Th2ScH6 in Immm, spin-orbit: if heavy; the Boltzmann equation for a metal (r2SCAN, scaled by Ziman's formula, with PBEsol's spin-orbit correction); phonon-limited resistivity at 77 K by Ziman's formula in r2SCAN, with any correction for spin-orbit coupling: 2.11 μΩ cm
rhombohedral C3 Nb2 S2 Ta2 in R-3m, no. 166; r2SCAN+D4; shear modulus: 66 GPa; Young's modulus: 165 GPa
Zr8C3O2 in C2/m; phonons alone in r2SCAN, at 300 K; mean free path of electrons at 300 K in r2SCAN: 2.8 nm
SrAgAl4Si2 in R-3m, (0001) surface; r²SCAN; work function: 2.09 eV
zircon-type ScVO4 in I41/amd; r2SCAN+U; volume: 11.7 Å³/atom; vs measured: volume 11.79 Å³/atom (296 K, diffraction)
WAl2C2O in R3m; r²SCAN; volume: 11.1 Å³/atom
DyTaN2 in P63/mmc, (0001) surface; r²SCAN; surface energy: 2.55 J/m2
rhombohedral Bi2 S2 Te1 in R3m, no. 160, temperature: 900, bands: hse06, carriers: holes, doping: 19; derived from AMSET without the carriers' screening of phonons (r2SCAN's bands fitted to HSE06's, with spin-orbit coupling), and from the phonons' Boltzmann equation (r2SCAN+rVV10); peak figure of merit with holes at 900 K for the lattice scaled from 300 K: 0.9
cubic Hf2 Ir1 Os3 Zn2 in Pn-3m, no. 224; r²SCAN; volume: 15.4 Å³/atom
triclinic Cr1 Mg3 Na6 O12 Si2 in P1, no. 1; r2SCAN+U (remark: the magnetic order is undecided); largest atomic moment: 1.53 μB; magnetisation: 0.08 T; lead of parallel spins over the best other order: 0.0 meV per magnetic atom
orthorhombic Hf1 Sb1 Ta2 in Cmcm, no. 63; GGA-PBEsol; bulk modulus: 165 GPa
orthorhombic Ca1 I1 N1 Zn1(001) surface in Pbca, no. 61; r2SCAN+rVV10 (remark: perhaps lowered by a distortion); surface energy: 0.62 J/m2
monoclinic B6 N4 O4 Sr1 in C2/c, no. 15, temperature: 300, mass of: Sr, mass: 137.3; Boltzmann equation in r2SCAN, with Sr's mass set to 137.3; mean lattice thermal conductivity at 300 K by the Boltzmann equation in r2SCAN, with one element's mass changed: 9.05 W/(m K); lattice thermal conductivity in its best direction at 300 K by the Boltzmann equation in r2SCAN, with one element's mass changed: 18.77 W/(m K); lattice thermal conductivity in its worst direction at 300 K by the Boltzmann equation in r2SCAN, with one element's mass changed: 2.59 W/(m K); ratio of the best direction's lattice thermal conductivity to the worst's at 300 K by the Boltzmann equation in r2SCAN, with one element's mass changed: 7.24; mean lattice thermal conductivity with one isotope of each element at 300 K by the Boltzmann equation in r2SCAN, with one element's mass changed: 11.19 W/(m K); mean width of the phonons, as a share of their frequency, at 300 K by the Boltzmann equation in r2SCAN, with one element's mass changed: 1.72 %
orthorhombic Fe1 Nb1 Os1 Sb2 Ta1(101) surface in Pmm2, no. 25, treated as non-magnetic; r²SCAN (remark: may be polar); surface energy: 2.02 J/m2
monoclinic Cu2 Nb1 O11 Ta3 in Cc, no. 9; r2SCAN+U; calculated band gap: 1.86 eV
hexagonal B6 Mg2 Nb1 in P6/mmm, no. 191; r²SCAN; density: 4.03 g/cm³; energy above competing phases: 10 meV/atom; cohesive energy: 5.62 eV/atom; states at Fermi level: 0.20 per eV per atom
trigonal Bi2 K1 Rb2 S6 Sc1 in P-3m1, no. 164; r2SCAN+rVV10; density: 4.54 g/cm³; energy above competing phases: 23 meV/atom; cohesive energy: 3.81 eV/atom
tetragonal K3 Mg2 Na1 O8 Si2(112) surface in P-4, no. 81; r2SCAN+rVV10; surface energy: 1.09 J/m2
orthorhombic Mo1 S4 W1 in Pmma, no. 51, temperature: 300; r2SCAN+rVV10; lattice thermal conductivity in its best direction at 300 K by the Boltzmann equation in r2SCAN: 101.74 W/(m K); mean lattice thermal conductivity with one isotope of each element at 300 K by the Boltzmann equation in r2SCAN: 67.35 W/(m K); share of the heat-carrying phonons' scattering that is by four-phonon collisions at 300 K by the Boltzmann equation in r2SCAN: 2.9 %; free path beyond which half of the heat is carried at 300 K by the Boltzmann equation in r2SCAN: 190.3 nm; lattice thermal conductivity along a at 300 K by the Boltzmann equation in r2SCAN: 3.09 W/(m K); lattice thermal conductivity along b at 300 K by the Boltzmann equation in r2SCAN: 101.74 W/(m K)
orthorhombic B2 C1 Tb1 in Pbam, no. 55; phonons alone in r2SCAN, at 300 K; mean free path of electrons at 300 K in r2SCAN: 7.5 nm
rhombohedral Ti1 Zn4 in R-3m, no. 166; r²SCAN; density: 7.00 g/cm³; energy above competing phases: 116 meV/atom; cohesive energy: 2.18 eV/atom; states at Fermi level: 0.46 per eV per atom
AcMgSb2 in Pbcm; optB86b-vdW; volume: 30.0 Å³/atom
tetragonal Al1 Cu1 Mg2 Te4 in I-4, no. 82; r2SCAN+rVV10; density: 4.48 g/cm³; energy above competing phases: 20 meV/atom; cohesive energy: 3.38 eV/atom
Ba2BiO in Fd-3m; r2SCAN+rVV10; formation energy: -1.63 eV/atom